Calculated properties

PET-OMat-S (machine-learned potential) gives Sn3Pb3Si2 [#156] (ε_biax = +1% in the (0001) plane, all other strains zero) (remark: without LO-TO splitting) a top zone-centre optical mode of 383 cm^-1.
WC predicts that D03 Mn3Ga (remark: not the ground state) has an average DOS within approximately ±0.2 eV of the Fermi level of 1.152 states/eV per atom, a Fermi-surface average of vF of 1.466 10⁵ m/s, a spin polarization near EF of 48.96 % and a highest spin magnetic moment among all atomic sites of 2.573 Bohr magnetons. In the lab, Mn3Ga (I4/mmm) shows an ordered moment of 2 μB (powder, for Mn, neutron diffraction).
EAM (force field) gives CuAg [#59] an average volume per atom of 15 A^3/atom.
r2SCAN+D3(BJ) gives Y2AsPSe8 [#5] an average electron effective mass of 0.90 m0.
WC gives CoSi2 [I4/mcm] a theoretical electronic band gap of 0.0 eV.
MACE-MPA-0 (machine-learned potential) gives Sc5AlN6 [#10] a heat of formation of -1.8 eV/atom.
r2SCAN predicts that TaTiSi4 [#12] has a theoretical electronic band gap of 0.0 eV.
PBEsol predicts that CoPd3 [Pm-3m] has a net magnetic moment μ of 0.8 μ_B/atom. In the lab, CoPd3 (phase not stated) shows a saturation moment per atom of 0.85 μB (extrapolated to 0 K and infinite field, magnetic induction).
r2SCAN gives V7Ru [#229] an average DOS within approximately ±0.2 eV of the Fermi level of 1.361 states/eV per atom.
PBE0 predicts that Li2BaCaSb2 [#164] (remark: without LO-TO splitting) has a top zone-centre optical mode of 363 cm^-1.
r2SCAN predicts that Cu2HgTiSSe3 [#8] (remark: doubtful) has a hole eff. mass (directional harmonic avg.) of 0.724 m0.
HSE06 gives KLi2F3 [#71] (ε_biax = +1.6% in the (010) plane, all other strains zero) (remark: without LO-TO splitting) a top zone-centre optical mode of 446 cm^-1.
HSE06 gives L12 Ni3Sn (remark: without LO-TO splitting) a top zone-centre optical mode of 257 cm^-1.
optB86b-vdW predicts that Co2C [#58] has an average volume per atom of 9 A^3/atom. Experimentally, it has a volume of 9.38 Å³/atom (diffraction).
PBEsol predicts that Sr2In2O2Te3 [#12] (remark: doubtful) has a total (electronic + ionic) dielectric constant of 32.
PET-OMAD-S (machine-learned potential) predicts that TiMo2Ru3 [#123] has an incompressibility of 262 GPa.
HLE17 gives KAlSiO4 [#82] (biaxial ε∥ = +1.2%, (110) plane) a theoretical direct gap Eg,dir of 6.171 eV.
r2SCAN gives ZnCdHgSe2Te [#8] a highest Γ-point phonon frequency of the simulation cell of 202.1 cm^-1 and a mixing enthalpy with respect to P3m1 Cd2HgSe2Te and P3m1 Zn2HgSe2Te of 0.102 meV per atom.
HSE06 gives Mg2Cd5STe6 [#160] (ε_biax = +2.4% in the (0001) plane, all other strains zero) an average nearest-neighbor distance of 2.788 Å, a shortest S–neighbor distance in the first coordination shell of 2.452 Å and a maximum first-shell bond length around sulfur of 2.766 Å.
r2SCAN predicts that fcc Pt (biaxial ε∥ = +0.75%, (111) plane) has an electron-phonon resistivity at 300 K of 10 micro-ohm cm. Experiment gives unstrained Pt (cubic, Fm-3m) a resistivity of 10.5 μΩ cm (293 K).
PBEsol gives Ta4TiC2N3 [#156] an average volume per atom of 11 A^3/atom.
PET-OMAD-S (machine-learned potential) gives ScInAl2N4 [I-4] (remark: without LO-TO splitting) a top zone-centre optical mode of 665 cm^-1.
TPSS gives CdSnSTe [#25] an average DOS within approximately ±0.2 eV of the Fermi level of 0.061 states/eV per atom.
optPBE-vdW gives hexagonal InGaO3 [#194] (biaxial ε∥ = +0.8%, (11-20) plane) a theoretical electronic band gap of 1.3 eV. As measured, unstrained InGaO3 (β-Ga2O3 type, C2/m) has a band gap of 3.3 eV (approximate).